formula, symmetry, system, theory, remark, result, experimental value
IGZO (InGaZnO₄), "P2/m, no. 10", "Co at the Ga position, Ga and Zn ordered in rows, charge 0, spin 2, about Cs symmetry, nucleus: In with 6 O at 2.16 to 2.24 Å, 3.66 Å from the atom with the most spin", HSE, the isotropic part lacks core polarization, isotropic ¹¹⁵In hyperfine coupling a -3.67 MHz; axial ¹¹⁵In hyperfine coupling b (A∥ = a + 2b) 0.39 MHz, -
tetragonal perovskite PTO, -, C interstitial, r²SCAN with HSE06 band edges, a lower state may be missing, zero phonon line (hole capture at charge 0) 1.86 eV; relaxation energy (hole capture at charge 0) 1.05 eV; mean phonon energy (hole capture at charge 0) 64 meV; classical barrier to nonradiative capture (hole capture at charge 0) 0.16 eV; emission width at 300 K (hole capture at charge 0) 0.66 eV, -
"RhSi(011) surface reaction cyclo[CH(SiI₃)CHCHCHCH]* → cyclo[CH(SiI₂)CHCHCHCH]* + I* (MnP-type phase, silicon termination, unit cell with b < a < c)", -, -, optB88-vdW//rev-vdW-DF2, not checked against measurements, reaction energy (each species adsorbed separately) -2.00 eV, -
O in place of N at the 180° domain wall on (10-10) in wurtzite AlN, -, "the zigzag inversion boundary IDB*, at -2% biaxial strain across the polar axis, charge +1, one defect per 92 Å² of wall", HSE06 on r²SCAN+rVV10 geometries, "not checked against measurements; uncorrected for its images' field, which can attract the wall", binding energy to the wall (positive if they attract) 0.159 eV; size of its energy difference between the two domains 0.000 eV, -
α-cristobalite SiO₂(101) slab with 4.9 Si-bound CH₃ per nm² of surface, -, "surface C atom (bonded to 3 H, and to N of the adsorbate; 2.3 Å above the adsorbate-free surface's top heavy atom) beside reacted Sn(NMe2)4 (split into C7H21N3Sn (with CH3 from the slab, with no bond to the surface) and C2H6N (on Si)), coverage 0.61 per nm²", PBEsol ΔSCF on r²SCAN+rVV10 geometries, "its lab check passed, but had no case like this; other products may be lower", "core-level C 1s binding energy (from the vacuum level of the adsorbate-free surface, calibrated to one measured line) 290.88 eV", -
gas-phase dissociation BH2(SiMe3) → BH(SiMe3) + H, -, -, r²SCAN-D4//ωB97X-D3(BJ), not checked against measurements, bond dissociation energy at 0 K 4.08 eV, -
"near-interfacial V_O defect with one H atom added, a-Al₂O₃ on a-InGaZn₄O₇", -, 0.2 Å into the amorphous InGaZn4O7 from interface 2, r²SCAN, one site in one model; a lower structure may be missing; the passivant doesn't stay bonded at the defect; includes a wider rearrangement of the stack; not checked against measurements, passivation reaction energy (negative if exothermic) exchanging atoms with H2 molecules (Fermi level at mid-gap of amorphous InGaZn4O7) -1.70 eV, -
gas-phase reaction MoOCl3 + SiH4 → Mo(O)HCl2 + SiH3Cl, -, -, ωB97M(2)//PBE0-D3(BJ), not checked against measurements, "activation enthalpy at 298 K (one step, from separated reactants) 53.1 kJ/mol", -
the gas-phase reaction ZnHCl → ZnCl + H, -, -, a collision-limit estimate on ωB97M-V//PBE0-D3(BJ), not checked against measurements, log10 of an upper bound on the high-pressure rate constant in s⁻¹ (200 °C) -20.7; log10 of an upper bound on the high-pressure rate constant in s⁻¹ (300 °C) -14.2; log10 of an upper bound on the high-pressure rate constant in s⁻¹ (400 °C) -9.6, -
the reaction CuCl* → Cu* + Cl* on Al-terminated θ-CuAl2(001) precovered with 15.7 Al per nm², -, 1.46 nm² cell, harmonic transition-state theory on optB88-vdW//rev-vdW-DF2, the same calculation in rev-vdW-DF2 missed its lab check on clean surfaces' barriers; the surface itself rearranges, log10 of the reaction probability per collision from the gas (300 °C) 0.0, -
interstitial H in amorphous Ga-Zn oxide (Ga:Zn = 5:1), -, -, HSE, a learned potential made the glass; not checked against measurements; the RPA puts such levels lower in energy, "standard deviation over sites of the transition level (+1/-1, counting only the hydride at -1) 0.20 eV", -
dititanium nitride (Ti₂N), "P4₂/mnm, no. 136", migration of the Ta interstitial, optB86b-vdW on r²SCAN geometries, not checked against measurements, "migration barrier (along [110]) 1.53 eV; migration barrier (in all three dimensions) 1.61 eV; solution energy at the highest saddle (against bulk Ta) 6.75 eV; energy of the true interstitial above the lowest form, where it takes a host atom's site 0.88 eV; migration barrier as a true interstitial, never resting on a host atom's site 0.73 eV", -
"bare Si0.5Ge0.5(100), with buckled dimers (p(2×2))", -, "surface Ge atom (bonded to 3 Si, and to Si of the adsorbate; 0.5 Å below the adsorbate-free surface's top heavy atom) beside reacted SiHCl3 (split into Cl2HSi (on Ge) and Cl (on Si)), coverage 0.82 per nm²", PBEsol ΔSCF on r²SCAN+rVV10 geometries, "its lab check passed, but had no case like this; one random arrangement of the alloy; a 3p hole stands in for the 3d one; other products may be lower", "core-level Ge 3d5/2 binding energy (from the vacuum level of the adsorbate-free surface, calibrated to one measured line) 34.10 eV; core-level Ge 3d5/2 binding-energy shift (relative to the substrate's own line) 0.18 eV", -
gaseous Ge(OEt)3, -, name: triethoxogermanium, binary-encounter-Bethe (BEB) theory on Hartree-Fock orbitals with an ωB97M-V threshold, not checked against measurements, total electron-impact ionization cross section at 70 eV 22.7 Å²; total electron-impact ionization cross section at 100 eV 22.6 Å²; total electron-impact ionization cross section at 200 eV 18.5 Å²; total electron-impact ionization cross section at 500 eV 11.0 Å²; total electron-impact ionization cross section at 1000 eV 6.74 Å², -
a-Al₂O₃ with a surface OH coverage of 7.2 per nm², -, "reaction O-H* + Ru(cymene)(chd) → O-Ru(cymene)(chd·H)* (Ru(cymene)(chd) = (1,3-cyclohexadiene)(p-cymene)ruthenium), 1.11 nm² cell", optB88-vdW//r²SCAN+rVV10, not checked against measurements; one patch of a glass that a learned potential made; the slab has a lower form, reaction energy (from the separated reactants to the adsorbed products) -0.87 eV, -
gas-phase dissociative ionization e⁻ + SeMe(NCO) → SeMe⁺ + NCO + 2 e⁻, -, -, CCSD(T)//ωB97X-D3(BJ), not checked against measurements, thermochemical threshold energy at 0 K 11.48 eV, -
the gas-phase dissociation ReO(OMe)⁻ → Re(OMe) + O⁻, -, -, ωB97M-V//ωB97X-D3(BJ), not checked against measurements, dissociation energy at 0 K 7.06 eV, -
antiperovskite InLa₃N, "Pm3̄m, no. 221", -, r²SCAN, "without dispersion, so weakly bound layers or chains may lie too far apart", lattice constant a 5.141 Å, "a = 5.102 Å (single crystal, single-crystal diffraction)"
wurtzite-type GaN with calcium substituted on 16.7% and niobium on 8.33% of the cation sites, -, "stress-free, one quasi-random Ga36Ca8Nb4N48 cell", LDA, the same calculation in r2SCAN+rVV10 missed its lab check, optical permittivity perpendicular to c 6.37; optical permittivity along c 6.48, -
Al-terminated Al₃Ta(110) slab with one In atom substituted for Al in its uppermost atomic plane, -, -, rev-vdW-DF2, this method missed its lab check on pure metals, "substitution energy (In taken from gaseous InH3 minus 3/2 H2, Al returned to solid Al) -1.95 eV; segregation energy (from the like site 5.3 Å deep, negative if this site is favored) -0.92 eV", -
amorphous Ga2O3, -, "Ga atom (bonded to 4 O; 3.52 Å from the defect) at an O vacancy holding one H (charge +1; as H on metal; the missing O was bonded to 3 Ga; nearest metals Ga at 1.7 Å, Ga at 1.9 Å, Ga at 2.5 Å, Ga at 3.1 Å and Ga at 3.5 Å)", HSE06 on r²SCAN geometries, such values missed their lab check; a learned potential made the glass, quadrupole coupling C_Q of ⁷¹Ga 36.1 MHz, -
surface dissociation step SiHF₃* + * → SiF₃* + H* on Si/Ti-terminated Ti₅Si₃(0001), -, -, harmonic transition-state theory on RPBE//rev-vdW-DF2, "its magnetic state may differ from rev-vdW-DF2's; the program warned about an electronic state; the barrier may be too low, as DFT didn't follow the whole path; it probably has a faster way to split", "log10 of the backward rate constant in s⁻¹ (300 °C, per site at unit coverages) 1.9; log10 of the reaction probability per collision from the gas (300 °C) 0.0", -
clean (111) surface of rhodium, -, "O atom (bonded to H and C, and to Rh of the surface; donating an H bond to O) of intact adsorbed acetylacetone (enol), coverage 1.01 per nm²", RPBE ΔSCF on r²SCAN+rVV10 geometries, "its lab check passed, but had no case like this", "core-level O 1s binding energy (from the Fermi level, calibrated to one measured line) 532.18 eV", -
gas-phase reaction AlCl2(acac) → AlCl(acac) + Cl, -, acac: acetylacetonato, PBE0-D3(BJ), not checked against measurements, bond dissociation enthalpy at 298 K 513.9 kJ/mol; reaction entropy at 298 K and 1 bar 145 J/(mol K), -